DFT results

Compound	Symmetry	Case	lab value	Functional	Remark	Result
orthorhombic CsPbBr3	No. 62	-	-	HSEsol	-	calculated direct band gap 2.49 eV
baddeleyite (ZrO2)	-	-	-	PBE+D3	-	elastic tensor component C33 224 GPa; elastic tensor component C44 81.9 GPa; elastic tensor component C66 125 GPa
Ba2YTaO6	No. 225	-	-	B3LYP	-	clamped-ion dielectric permittivity ε(∞) 4.02
cubic BAs	No. 216	-	zone-centre TO phonon = 695 cm⁻¹ (zinc blende, Raman scattering)	revTPSS	-	TO phonon wavenumber at the Brillouin zone centre 686 1/cm
monoclinic BiMnO3	No. 15	-	highest zone-centre phonon = 628 cm⁻¹ (monoclinic distorted perovskite, single crystal, 10 K, infrared reflectivity)	PBEsol, harmonic, on the crystal relaxed again in that	without LO-TO splitting	highest Γ-point phonon frequency 528 1/cm
BaZnOS	No. 63	-	-	r2SCAN meta-GGA	-	formation energy -2.05 eV atom⁻¹
FeB-type MnB	No. 62	-	-	HSE06+D3	-	spin magnetic moment of Mn 3.12 μ_B
rock salt KI	-	r2SCAN+rVV10 optimized structure	band gap = 6.2 eV (B1 (NaCl-type))	CAM-B3LYP	-	calculated direct band gap 7.73 eV
Li2TiGeO5	P4/nmm	-	-	PBE0	-	calculated direct band gap 6.68 eV
Li2SiO3	Cmc21	-	volume = 9.84 Å³/atom (diffraction)	MS2	-	cell volume per atom 9.7 Å^3/atom
Sr3Cu2Sc2O5S2	No. 139	-	a = 4.076, c = 25.985 Å (diffraction)	vdW-DF2	-	length of lattice vector a 4.158 Å; lattice constant c 26.891 Å
CeWO4Cl	Pc	on the r2SCAN+U structure	-	HSE06 hybrid DFT	-	calculated E_g 2.89 eV
C15 HfZn2	Fd-3m	-	-	GGA-PBE	-	formation energy -0.22 eV atom⁻¹
CdCl2	No. 166	-	formation enthalpy = -391.5 kJ/mol (C19, 298.15 K)	GGA-PBEsol	-	formation energy -1.15 eV atom⁻¹
NdB6	No. 221	-	C44 = 59 GPa (single crystal, 200 K, ultrasonic)	HSE06 hybrid DFT	-	elastic tensor component C33 490 GPa; elastic tensor component C44 70.2 GPa; elastic tensor component C66 70.2 GPa
IrGe	No. 62	-	a = 5.605, b = 3.484, c = 6.296 Å (orthorhombic MnP-type, Pnma setting, single crystal X-ray diffraction, on the paper's own axes)	r2SCAN+D3	-	length of lattice vector a 5.563 Å; lattice parameter b 3.535 Å; lattice constant c 6.267 Å
NaCl-type LiI	-	-	shear modulus = 10.89 GPa (rock salt, single crystal, 295 K, Hill average of single-crystal constants, ultrasonic pulse), Young's modulus = 27.45 GPa (NaCl structure, polycrystal, 298 K, Voigt-Reuss-Hill average of single-crystal constants, from single-crystal elastic constants), Poisson's ratio = 0.262 (NaCl structure, polycrystal, 298 K, Voigt-Reuss-Hill average of single-crystal constants, from single-crystal elastic constants), C11 = 29.07 GPa (NaCl type, single crystal, 295 K), C12 = 14 GPa (300 K)	PBE+D3	-	rigidity modulus μ of the isotropic aggregate 17.0 GPa; polycrystalline elastic modulus E 41.4 GPa; isotropic Poisson's ratio 0.217; elastic tensor component C11 46.9 GPa; elastic tensor component C12 13.1 GPa; elastic tensor component C13 13.1 GPa
C15 LaPt2	No. 227	-	-	vdW-DF3-opt2	-	magnetization M 0.00 μB per atom
Co3S4	Fd-3m	-	formation enthalpy = -358.99 kJ/mol (298 K)	r2SCAN-L	-	formation energy -0.55 eV atom⁻¹
wolframite-type MgWO4	-	-	-	GGA-PBE	the highest polar mode's	TO phonon wavenumber at the Brillouin zone centre 837 1/cm
ZnSO4·7H2O	P212121	-	-	vdW-DF3-opt2	-	elastic tensor component C33 37.0 GPa; elastic tensor component C44 12.5 GPa; elastic tensor component C66 19.5 GPa
ZnTe	-	r2SCAN+rVV10 optimized structure	refractive index = 2.684 (cubic, at 10000 nm)	r2SCAN meta-GGA	of the electrons alone, at long wavelengths	n 2.80; optical birefringence 0.000
cubic Rb2SnBr6	-	-	-	r2SCAN, corrected for spin-orbit coupling	-	calculated E_g 1.60 eV
Na2Ti6O13	C2/m	-	formation enthalpy = -6320 kJ/mol, or -3.12 eV/atom (powder, 298.15 K, hydrofluoric acid solution calorimetry)	revPBE+D3	-	formation energy -2.80 eV atom⁻¹